We ran LDA on Sn4CdS4Te [I4/m] (remark: doubtful: it includes the strain energy of another functional's geometry) and found that its E_form is -0.47 eV/atom.
We ran MS1 on Lu₂S₃ (lutetium sulfide) [R3̄m, #166] ((0001) in-plane biaxial strain of -1%) and found that its electron effective mass is 0.59 m₀.
When Nb12WO33 [C2] is calculated with SevenNet-0 (machine-learned potential), the cell volume per atom is 14.5 A^3/atom.
When CoCu3In2 [Cm] is calculated with HSEsol, the net magnetic moment μ is 0.28 Bohr magnetons per atom.
We ran HSE06 on Be1 Cl6 Ge1 K1 Na1 [R3, #146] (remark: doubtful) and found that its electron effective mass is 1.62 m₀.
When Ag8 Ni1 [I4/mmm, #139] (under biaxial strain of +3% in the (001) plane, other dimensions fixed) is calculated with LDA (remark: doubtful), the near-Fermi-level density of states (DOS, window half-width ≈ 0.2 eV) is 0.358 states/eV per atom.
We ran HSE06 on Bi1 I6 In1 Na2 [R3, #146] and found that its calculated E_gap is 2.26 eV.
We ran r2SCAN on CdSe [P42/mnm] (+4.5% biaxial strain in the (100) plane, other dimensions held) and found that its calculated direct gap E_g,dir is 0.899 eV. Experimentally, unstrained CdSe (P63mc) has a band gap of 1.73 eV (bulk).
We ran r2SCAN on Cu1 F1 S1 Sr1 [P4/nmm, #129] (under uniaxial strain of -1.2% in the [001] direction) and found that its cell volume per atom is 16.7 A^3/atom. When unstrained Cu1 F1 S1 Sr1 (P4/nmm) is measured, the volume is 16.94 Å³/atom (diffraction).
When CaMoO₄ (calcium molybdate) [P4/nbm, #125] is calculated with r2SCAN, the E_form is -2.75 eV/atom. As measured, CaMoO4 (I41/a) has a formation enthalpy of -1546 kJ/mol, or -2.671 eV/atom (298 K, Kubaschewski's thermochemical tables).
We ran PBEsol on In3 S2 Se2 [C2/m, #12] and found that its cell volume per atom is 24.7 A^3/atom.
We ran HISS on Al1 Pd3 [P6₃/mmc, #194] (remark: without LO-TO splitting) and found that its ω_max(Γ) is 240 cm⁻¹.
When Ti8AgPdZn2 [I4/mmm] (-0.5% uniaxial strain along [001]) is calculated with PET-MAD-S 1.6 (machine-learned potential) (remark: doubtful: it relaxed to a cell whose proportions differ from the given one's by over 8%), the cell volume per atom is 16.3 A^3/atom.
When Y2CoPdC [P4/mmm] (+1% biaxial strain in the (001) plane) is calculated with r2SCAN, the length of lattice vector a is 5.017 angstrom, the c-axis length is 3.562 angstrom, the density ρ is 6.578 g/cc, the mean NN distance is 2.331 angstrom, the shortest Co–X distance (X in the first shell) is 1.781 angstrom and the distance from cobalt to the furthest atom in its first coordination sphere is 1.781 angstrom.
When Rb2I3BrF2 [I4mm] is calculated with r2SCAN, the m_h* (harmonic average over directions) is 1.228 m₀, the elastic stiffness coefficient c11 is 17.82 GPa, the elastic stiffness coefficient c12 is 12.85 GPa, the elastic stiffness coefficient c13 is 6.00 GPa and the elastic stiffness coefficient c33 is 63.35 GPa.
When BeAs2 [C2/c] is calculated with HSE06, the shortest Be–X distance (X in the first shell) is 2.202 angstrom and the distance from beryllium to the furthest atom in its first coordination sphere is 2.267 angstrom.